Formula  Symmetry  Theory  Volume [Å³ per atom]  lab value
ZrS (zirconium monosulfide)  #194  r2SCAN meta-GGA  17.7  ZrS (P4/nmm): volume = 19.88 Å³/atom (diffraction)
Ti2GeSi3  C2  r2SCAN meta-GGA  14.4  -